First-principles data

- ordered PbS<sub>0.5</sub>Te<sub>0.5</sub> (#123): r2SCAN meta-GGA enthalpy of formation -0.52 eV per atom
- ZnBe<sub>3</sub>Te<sub>3</sub>S (#160), Cm-type order, 50% pairs of dissimilar atoms: r2SCAN meta-GGA volume 21.8 Å³ per atom
- C10H4Cl2N4Se4 (P21/c): r2SCAN+D3(BJ) volume 14.5 Å³ per atom
- Mn2S3 (R-3c), at 6 GPa: HSE06 hybrid DFT maximum local spin moment 3.282 Bohr magnetons
- In<sub>2</sub>S<sub>2</sub>Se (#109): DFT (PBEsol) effective mass of electrons 0.25 mₑ
- Y<sub>3</sub>Sb<sub>2</sub>Te (#164): r2SCAN meta-GGA volume 29.8 Å³ per atom
- hexagonal GaInO<sub>3</sub> (#194): r2SCAN meta-GGA ρ 6.667 g/cm^3, mean NN distance 1.992 Å, lattice constant a 3.329 Å, cell length c 12.07 Å, mean first-shell distance ⟨R⟩ for the O site 2.077 Å [measured: a = 3.31, c = 12.039 Å (diffraction)]
- Au<sub>3</sub>SiTe<sub>4</sub> (#121): HSE06 hybrid DFT theoretical band gap 0.00 eV